First-principles data

## TiSiC2 [R3m], -1% biaxial strain in the (0001) plane
DFT-PBEsol results
lattice constant a: 3.138 angstrom
lattice parameter c: 16.08 angstrom
D<sub>calc</sub>: 3.633 g cm⁻³
⟨d<sub>NN</sub>⟩: 1.922 angstrom
minimum first-shell distance around Ti: 1.983 angstrom
maximum distance from Ti to its first-shell neighbors: 2.071 angstrom

## Cu<sub>2</sub>F<sub>3</sub> [R-3c]
HSEsol results
magnetization M: 0.20 μ_B/atom

## Nb<sub>3</sub>Mo<sub>3</sub>PtAl [R3]
PW91 results
DOS within ~0.2 eV of E<sub>F</sub>: 1.227 states/eV per atom

## K3NaCr2O8 [P-3m1], +1% biaxial strain in the (10-10) plane
DFT-PBEsol results
average volume per atom: 15.9 A^3/atom
observed: unstrained K3NaCr2O8 (P-3m1): volume 15.97 Å³/atom (diffraction)